Formula	Symmetry	Case	Theory	Remark	Result	measured
Ta$_3$Mo	I4/mmm, #139	-	GGA-PBEsol	-	DOS near E$_F$ (about ±0.2 eV) 1.025 states/eV per atom	-
PdSnSe$_3$	P2$_1$/m, #11	ultrathin sheet, number of layers: 1	r²SCAN+D3(BJ)	doubtful: the k-mesh, or the interpolation on it, may be too coarse	DOS near E$_F$ (about ±0.2 eV) 0.357 states/eV per atom	-
CoNi	Pnma, #62	-	rev-vdW-DF2	-	DOS near E$_F$ (about ±0.2 eV) 1.042 states/eV per atom; spin polarization near the Fermi level -71.38 %; maximum local spin moment 1.687 Bohr magnetons	CoNi (alloy, Fm-3m): ordered moment 1.8 μB (for Co, neutron diffuse scattering)
AuBiAs	P2$_1$3, #198	(001) slab, thickness t = 13.1 Å	GGA-PBEsol	-	DOS near E$_F$ (about ±0.2 eV) 0.369 states/eV per atom	-
Ag3SeF2	Immm	-	TM	-	DOS near E$_F$ (about ±0.2 eV) 0.269 states/eV per atom	-
MnFe$_4$PtNi$_4$	P4mm, #99	-	BEEF-vdW	-	DOS near E$_F$ (about ±0.2 eV) 0.844 states/eV per atom; spin polarization near the Fermi level -14.82 %; maximum local spin moment 2.683 Bohr magnetons	-
HfPd3Al2	P-3m1	(10-10) surface, 11.5 Å film	HSE	-	DOS near E$_F$ (about ±0.2 eV) 0.364 states/eV per atom	-
Ta7Nb	I4/mmm	(100) surface, 7.0 Å film	r²SCAN	doubtful	DOS near E$_F$ (about ±0.2 eV) 1.215 states/eV per atom	-
Cd$_4$HgO$_5$	C2/m, #12	-	r²SCAN	-	DOS near E$_F$ (about ±0.2 eV) 0.258 states/eV per atom	-
Pd5Ag	P4/mmm	(110) surface, 11.7 Å film	LDA	doubtful	DOS near E$_F$ (about ±0.2 eV) 1.747 states/eV per atom	-
MgSc$_4$Ag	-	slab model of the (101) surface, approximately 13 Å thick, with Y on the outermost Sc sites	GGA-PBEsol	-	DOS near E$_F$ (about ±0.2 eV) 1.633 states/eV per atom	-
Ta4AlSi	I422	(100) surface, 9.3 Å film	r²SCAN	-	DOS near E$_F$ (about ±0.2 eV) 0.772 states/eV per atom	-
EuIn4	-	(110) film, about 9 Å thick, with Tl for the outermost In	r²SCAN	-	DOS near E$_F$ (about ±0.2 eV) 0.531 states/eV per atom; maximum local spin moment 7.004 Bohr magnetons	-
CoNi$_4$Cu$_5$	C2/m, #12	(100) slab, thickness t = 18.6 Å	r²SCAN	-	DOS near E$_F$ (about ±0.2 eV) 0.715 states/eV per atom; spin polarization near the Fermi level -59.75 %; maximum local spin moment 2.085 Bohr magnetons	-
HfPtPd$_2$	I4/mmm, #139	(100) slab, thickness t = 4.0 Å	r²SCAN	-	DOS near E$_F$ (about ±0.2 eV) 0.387 states/eV per atom	-
Ca$_3$PdCu	P2$_1$/m, #11	(010) slab, thickness t = 4.2 Å	GAM	-	DOS near E$_F$ (about ±0.2 eV) 0.660 states/eV per atom	-
Mn$_4$FeNi$_5$	C2/m, #12	(110) slab, thickness t = 7.7 Å	GAM	-	DOS near E$_F$ (about ±0.2 eV) 0.570 states/eV per atom; spin polarization near the Fermi level -46.75 %; maximum local spin moment 4.047 Bohr magnetons	-
LaRhSn$_2$	Cmcm, #63	(100) slab, thickness t = 11.3 Å	BEEF-vdW	-	DOS near E$_F$ (about ±0.2 eV) 0.749 states/eV per atom	-
SrAgGe3	I4mm	(100) surface, 4.5 Å film	r²SCAN	doubtful	DOS near E$_F$ (about ±0.2 eV) 0.550 states/eV per atom	-
NiZrP$_2$	P4/nmm, #129	(100) slab, thickness t = 5.4 Å	AM05	-	DOS near E$_F$ (about ±0.2 eV) 0.627 states/eV per atom	-
ScZrTi$_2$P$_2$	I4mm, #107	(100) slab, thickness t = 3.7 Å	LDA	-	DOS near E$_F$ (about ±0.2 eV) 1.694 states/eV per atom	-
Zr$_2$NiGe$_2$	C2/m, #12	-	r²SCAN+rVV10	-	DOS near E$_F$ (about ±0.2 eV) 0.506 states/eV per atom	-
V$_2$CoPd	P4/mmm, #123	-	r²SCAN	-	DOS near E$_F$ (about ±0.2 eV) 1.008 states/eV per atom; Fermi velocity averaged over the Fermi surface 3.423 10⁵ m/s	-
ScTaGa	P4/nmm	(001) surface, 14.9 Å film	HSE	doubtful	DOS near E$_F$ (about ±0.2 eV) 0.341 states/eV per atom	-